Computed values

PBE+U predicts that NaSrMnO$_3$ (#64) has a mean atomic volume of 16 Å³/atom.
PBE+D3(BJ) predicts that ScSbTe$_3$ (#12) has a mean atomic volume of 29 Å³/atom.
LDA predicts that LiBe$_2$SiGe (#129) (under biaxial strain of -1% in the (001) plane) has a mean atomic volume of 13 Å³/atom.
PET-OMat-S (machine-learned potential) gives Cr$_3$Fe$_3$GaBi (#6) (-1.5% [100] uniaxial strain) a mean atomic volume of 14 Å³/atom.
PBE gives HfSiO$_4$ (#164) a mean atomic volume of 23 Å³/atom. As measured, HfSiO4 (I41/amd) has a volume of 10.73 Å³/atom (diffraction).
LDA gives GeBiSbSe$_4$ (#119) a mean atomic volume of 26 Å³/atom.
LDA gives Ba$_2$ZrPbO$_6$ (#87) (under biaxial strain of +1.6% in the (001) plane) a mean atomic volume of 15 Å³/atom.
MACE-MPA-0 (machine-learned potential) predicts that Ge2Sb2SeTe4 (Cm) has a mean atomic volume of 31 Å³/atom.
MACE-MPA-0 (machine-learned potential) gives Ga$_4$Al$_2$SbAs$_5$ (#156) a mean atomic volume of 25 Å³/atom.
vdW-DF-C09 gives NbWC (#156) (-0.5% [11$\bar{2}$0] uniaxial strain) a mean atomic volume of 13 Å³/atom.
MACE-MPA-0 (machine-learned potential) gives SnGe3 (R3m) (-1% uniaxial strain along [11-20]) a mean atomic volume of 26 Å³/atom.
PBEsol predicts that CoNi$_3$Ge$_2$Si$_2$ (#6) (under biaxial strain of +1% in the (001) plane) has a mean atomic volume of 12 Å³/atom.
PBEsol predicts that Sn$_2$GeSi$_2$ (#160) (under biaxial strain of +1% in the (0001) plane) has a mean atomic volume of 27 Å³/atom.
r²SCAN predicts that HfNbNO$_3$ (#4) has a mean atomic volume of 11 Å³/atom.
PET-OMat-S+D3(BJ) (machine-learned potential) gives Sc$_3$InAlN$_5$ (#160) (under biaxial strain of +2% in the (0001) plane) a mean atomic volume of 11 Å³/atom.
PET-MAD-S 1.6 (machine-learned potential) gives HfNbN$_2$ (#51) a mean atomic volume of 11 Å³/atom.
PET-OMat-S (machine-learned potential) gives Mn$_5$Co$_4$Pt (#123) a mean atomic volume of 12 Å³/atom.
LDA gives BiInSb2Te6 (R3m) (at 2 GPa) a mean atomic volume of 30 Å³/atom.
CHGNet 0.3.0 (machine-learned potential) gives VNbMo2O10 (P4mm) (remark: doubtful: it relaxed to a cell whose proportions differ from the given one's by over 8%) a mean atomic volume of 14 Å³/atom.
PBE+D3(BJ) gives wurtzite ZnSe (#186) a mean atomic volume of 23 Å³/atom. As measured, it has a volume of 22.39 Å³/atom (diffraction).
PBE predicts that bcc Ta (at a pressure of 6 GPa) has a mean atomic volume of 18 Å³/atom. Measurements on Ta (Im-3m) at ambient pressure find a volume of 18.06 Å³/atom (diffraction).
r²SCAN predicts that Cd$_5$SeTe$_4$ (#139) (at a pressure of 3 GPa) has a mean atomic volume of 26 Å³/atom.
PBE gives NbMoN2 (P63/mmc) (+0.8% uniaxial strain along [0001]) a mean atomic volume of 11 Å³/atom.
CHGNet 0.3.0 (machine-learned potential) predicts that Pr$_2$CuO$_4$ (#139) (-2% [100] uniaxial strain) has a mean atomic volume of 14 Å³/atom. In experiments on unstrained Pr2CuO4 (I4/mmm), the volume is 13.69 Å³/atom (diffraction).
PW91 predicts that Na$_3$SbO$_4$ (#218) (under biaxial strain of +2% in the (111) plane) has a mean atomic volume of 16 Å³/atom. In experiments on unstrained Na3SbO4 (P2/c), the volume is 12.21 Å³/atom (diffraction).
PBE+D3(BJ) predicts that WMoS$_4$ (#164) has a mean atomic volume of 17 Å³/atom.
r²SCAN gives PdPb2 (I4/mcm) (+3% uniaxial strain along [001]) a mean atomic volume of 24 Å³/atom. As measured, unstrained PdPb2 (I4/mcm) has a volume of 22.95 Å³/atom (diffraction).
LDA predicts that Cd2ZnS2Se (Imm2) (-0.8% biaxial strain in the (010) plane) has a mean atomic volume of 23 Å³/atom.
PBEsol predicts that CrSi2 (P6422) has a mean atomic volume of 12 Å³/atom. As measured, it has a volume of 12.02 Å³/atom (diffraction).
PBE gives LaRu$_2$P$_2$ (#139) a mean atomic volume of 18 Å³/atom.
r²SCAN gives BaSr2Zr3O9 (P4/mmm) a mean atomic volume of 14 Å³/atom.
PBEsol predicts that CrBO3 (R-3c) has a mean atomic volume of 9 Å³/atom. Experiment gives it a volume of 8.59 Å³/atom (diffraction).